First-principles data

r²SCAN+D3(BJ) gives a free-standing 2D crystal of Sn2ZrS6 (C2/m) (layer number N = 1) a conduction-band effective mass of 0.71 m₀.
PET-OMAD-S (machine-learned potential) predicts that WNbTa2O8 (P-1) has a bulk modulus B0 of 263 GPa.
DFT-r2SCAN gives ordered PbTe0.25S0.75 (Pm-3m) (remark: doubtful: the cell and its end members may not have kept one structure) a ΔE_mix vs. Fm-3m PbS and Fm-3m PbTe of 76.01 meV atom⁻¹.
DFT-PBEsol gives BeGeAs2 (P3m1) a frequency of the lowest Γ-point optical mode (negative values denote imaginary frequencies) of 62.85 cm-1.
DFT-PBEsol gives Ti6Si6C11As (Cm) (distant dopant pair) a pair interaction energy (negative = attractive) of -1.091 eV.
DFT-r2SCAN gives Al2CuAg (Pmm2) a DOS near EF (about ±0.4 eV) of 0.235 states/eV per atom.
DFT-PBEsol predicts that a (11-20) slab of copper gallium sulfide (P3m1) (thickness t = 7.5 Å) has an average nearest-neighbour interatomic distance of 2.233 angstrom, a slab thickness d between the centres of the outermost atoms of 6.437 angstrom and a closest atom–atom distance of 2.151 angstrom.
PBE+D3(BJ) predicts that a slab cut parallel to the (100) plane of indium antimonide (t ≈ 14 Å, outermost Sb atoms replaced with Bi) has a DOS near EF (about ±0.2 eV) of 0.443 states/eV per atom.
DFT-PBEsol predicts that a (110) slab of NiCoFe2 (P4/mmm) (thickness t = 8.1 Å) has a surface energy per unit area of 2.2 J/m^2.
PBE+D3(BJ) predicts that Al8Te3Se3S2 (Pm) has a directionally averaged hole effective mass (harmonic mean) of 0.332 m₀.
DFT-r2SCAN gives the (11-20) surface of RuCuAl4 (R-3m) (8.2 Å film) (remark: doubtful: it includes the strain energy of another functional's geometry) a surface energy per unit area of 1.5 J/m^2.
DFT (LDA) predicts that a neutral vacant nickel site (next to 3 Ni and 3 Se) in NiCuSe2 (P3m1) (36-atom cell, chemical potentials of the pure elements) (remark: doubtful: it includes the strain energy of another functional's geometry) has a formation energy of 0.5 eV.
DFT-PBE predicts that a (100) slab of ordered ZnS0.4Se0.6 (I-4m2) (thickness t = 8.0 Å) has a VBM depth below vacuum of 5.8 eV.
r²SCAN+SOC gives a substitutional palladium impurity at the platinum site in Al2NiPt (I4/mmm) (on 1 of 8 sublattice sites) (remark: doubtful: it includes the strain energy of another functional's geometry) an energy of substitution of 0.4 eV.
DFT-PBEsol gives Sn3SiGe2 (Imm2) a DOS near EF (about ±0.4 eV) of 0.126 states/eV per atom and a ΔE_mix vs. I-4m2 SnGe and I-4m2 SnSi of 7.882 meV atom⁻¹.
EAM (force field) gives PdAg2 (Immm) an atomic volume of 16 A^3/atom.
PW91 predicts that a neutral lithium antisite on the sodium site (site 2 of 2) in GaLiNa2As2 (Cmce) (24-atom cell, chemical potentials of the pure elements) (remark: doubtful: it includes the strain energy of another functional's geometry) has a formation energy of 0.1 eV.
DFT (LDA) predicts that a (001) slab of dimolybdenum carbide (Pbcn) (thickness t = 7.8 Å) has an E_vac − EF of 4.0 eV. In the lab, Mo2C (phase not stated) shows a work function of 4.74 eV.
MACE-MPA-0 (machine-learned potential) predicts that Zr4Ba2CaSrO12 (I4/mmm) has a ΔHf of -3.3 eV atom⁻¹.
DFT-PBEsol predicts that a neutral platinum antisite on the indium site in AlInPt (I-4m2) (+3.6% biaxial strain in the (001) plane, 24-atom supercell) has a DOS near EF (about ±0.4 eV) of 0.398 states/eV per atom.
DFT-PBE predicts that a neutral vacant vanadium site in VHfH4 (R-3m) (24-atom cell, chemical potentials of the pure elements) has a formation energy of 1.0 eV.
DFT-PBEsol gives PtCoO2 (R-3m) a length of lattice vector a of 2.806 angstrom, a unit cell dimension c of 17.72 angstrom, a mass density of 11.79 g/cc, an average nearest-neighbour interatomic distance of 1.911 angstrom and a closest atom–atom distance of 1.886 angstrom. In experiments on PtCoO2 (R-3m), a = 2.823, c = 17.808 Å (delafossite, hexagonal setting, powder XRD).
vdW-DF-cx predicts that a neutral niobium antisite on the tungsten site in WNbS4 (P-6m2) (24-site supercell) (remark: doubtful) has a DOS near EF (about ±0.4 eV) of 0.478 states/eV per atom.
DFT-PBE gives a neutral arsenic antisite on the antimony site (next to 4 Ga) in Ga3InAs2Sb2 (Amm2) (32-atom cell, chemical potentials of the pure elements) a formation energy of -0.2 eV.